Calculated properties

According to DFT (r2SCAN), the (101̄0) surface plane of rhombohedral PtIrTe₆ (#148) (9.4 Å film) has a calculated E_g of 0.00 eV.

At the DFT-LDA level, tetragonal Pd₃Co (#123) shows a magnetic moment per atom of 0.69 μ_B/atom. Experiment gives Pd3Co (alloy, Fm-3m) a saturation moment per atom of 0.85 μB (magnetic induction).

At the MACE-MPA-0 (machine-learned potential) level, indium incorporated on the silver sublattice (In_Ag) (next to 5 Ag and 5 Sc) in tetragonal Ag₃AuSc₂ (#99) (1 in 12) shows a substitution energy E_sub of 0.16 eV.

According to hybrid DFT (HSE06), the (010) surface of In5P2Sb3 (Immm) (11.5 Å film) has a DOS near E_F (about ±0.2 eV) of 0.281 states/eV per atom.

At the HISS level, RuCo2Ni2 (C2/m) shows a magnetic moment per atom of 1.48 μ_B/atom.

According to r2SCAN+rVV10, a sheet of rhombohedral CrCl₃ (2 layers) has an ionization potential of 7.38 eV.

According to DFT (PBEsol), monoclinic Ga₂Cd₄AuAgO₈ (#5) has a formation enthalpy of -1.02 eV/atom.

According to r2SCAN+SOC, a neutral In vacancy in LaRhIn (P31m) (27-atom cell, from the pure elements) has a formation energy of 1.89 eV.

According to hybrid DFT (HSE06), orthorhombic SnKH (#40) has a calculated E_g of 0.96 eV.

According to DFT (r2SCAN), a neutral vanadium-site vacancy (v_V) (site 2 of 2) in tetragonal V₂NbTa₃C₆ (#99) (48-atom cell) has an avg. 1NN radial relaxation around the defect (+ outward, − inward) of 0.046 Å and a largest atomic shift in the host crystal of 0.165 Å.

At the hybrid DFT (HSE06) level, tetragonal Cr₅W₄ (#139) shows a DOS near E_F (about ±0.4 eV) of 0.409 states/eV per atom.

At the hybrid DFT (HSE06) level, tetragonal WV₈ (#139) shows a calculated E_g of 0.00 eV.

At the HISS level, Ta substituting for Nb (site 2 of 2) in a sheet of Nb2Mo3Se10 (1 in 4) shows a DOS near E_F (about ±0.4 eV) of 0.112 states/eV per atom.

According to hybrid DFT (HSE06), tetragonal In₂KClBr₂ (#139) has a calculated E_g of 1.94 eV.

According to MS0, the (100) surface of SrPtGa3 (I4mm) (13.1 Å film) has a WF of 3.76 eV.

At the vdW-DF-C09 level, the (110) surface plane of tetragonal Ta₂Ti (#139) (11.6 Å film) shows a WF of 4.31 eV.